Simulation summary

formula, symmetry, system, method, remark, result, expt.
MgHfCl6, P-31c, -, r²SCAN+rVV10, -, volume 25 Å³ per atom, -
ErHgIn2, Cmcm, -, r²SCAN+rVV10, -, shear modulus 27 GPa; Young's modulus 71 GPa, -
Fe3Al2Ge (11-22) surface, P63/mmc, -, r2SCAN meta-GGA, -, work function 4.3 eV, -
Pd5SnSi (001) surface, P4/mmm, -, r2SCAN meta-GGA, -, adsorption energy of H by r2SCAN -0.46 eV; adsorption energy of O by r2SCAN 0.96 eV; adsorption energy of H less that of O by r2SCAN -1.43 eV, -
La2FeGaO6 (21-1) surface, P21/c, -, r²SCAN+U, -, surface energy 1.2 J/m², -
cinnabar (HgS), P3221, Cu at the Hg position (Cu_Hg), "r²SCAN+rVV10, against HSE06's band edges", -, "defect's donor level, below the conduction-band bottom 1.88 eV; defect's acceptor level, above the valence-band top 1.10 eV; defect's deepest level, from the nearer band edge 1.10 eV; peak of the defect's emission 0.79 eV; defect's classical barrier to capture 0.50 eV", -
Co7Pt6, R-3m, -, r2SCAN meta-GGA, -, net moment 1.2 μB per atom, -
CaHfIr2, Fm-3m, (111) surface, r2SCAN meta-GGA, -, work function 2.8 eV, -
FeGa7Mo8O32, Fmm2, -, r²SCAN+U, -, bulk modulus 219 GPa, -
stannite Cu2HgSnSe4, I-42m, -, HSE06 hybrid DFT, -, theoretical band gap 0.3 eV, band gap = 0.17 eV (tetragonal)
Li2NiIn8, P4/mmm, interstitial H, r2SCAN meta-GGA, -, binding energy of one added H atom -0.59 eV; volume that one added H atom takes up 5.7 Å³; change of the cell's net moment with one H atom added 0.00 μB, -
Y3Ni5Al19, Cmcm, -, r2SCAN meta-GGA, -, energy of the cheapest swap of two unlike atoms 1.60 eV, -
cubic Sc2O3, -, "neutral O vacancy (V_O), O-rich", r2SCAN meta-GGA, -, defect formation energy 7.0 eV, -
NdDyC4, C2/m, -, r2SCAN meta-GGA, -, energy of formation -0.3 eV per atom, -
Fe7Ti3O15, P-1, "neutral Ti vacancy, Ti-rich", r²SCAN+U, -, defect formation energy 6.5 eV, -
Zn2Mn2Nb2O9, P-3c1, -, HSE06 hybrid DFT, -, volume 11 Å³ per atom, Zn2Mn2Nb2O9 (P3c1): volume = 11.46 Å³/atom (diffraction)
FeTiTe, F-43m, -, r2SCAN meta-GGA, -, shear modulus 83 GPa; Young's modulus 212 GPa, -
Ti3TaIn2C2, P3m1, -, r²SCAN+rVV10, -, net moment 0.0 μB per atom, -
Sr2Ge2Bi, P4/mbm, -, r2SCAN meta-GGA, -, energy of formation -0.7 eV per atom, -
TiIr (110) surface, Cmmm, -, r2SCAN meta-GGA, "on (110), with the saddle 0.73 eV below the gas", barrier to splitting gaseous H2O in r2SCAN 0.00 eV, -
Cd2Sn2Sb3As, C2, -, r²SCAN+rVV10, -, shear modulus 21 GPa; Young's modulus 55 GPa, -
chalcopyrite BeGeP2, -, -, r²SCAN+rVV10, -, elongation of the equilibrium shape 1.04; flatness of the equilibrium shape 1; share of the equilibrium shape on its main form of face 29 %; mean surface energy of the equilibrium shape 1.34 J/m²; formation energy of a 5 nm particle -0.161 eV per atom; sphericity of the equilibrium shape 0.96, -
Mg2IrGa, Fm-3m, "neutral Mg vacancy (V_Mg), Mg-rich", r2SCAN meta-GGA, -, defect formation energy -2.5 eV, -
Hf2RuOs (111) surface, Fm-3m, -, r2SCAN meta-GGA, -, work function 3.7 eV, -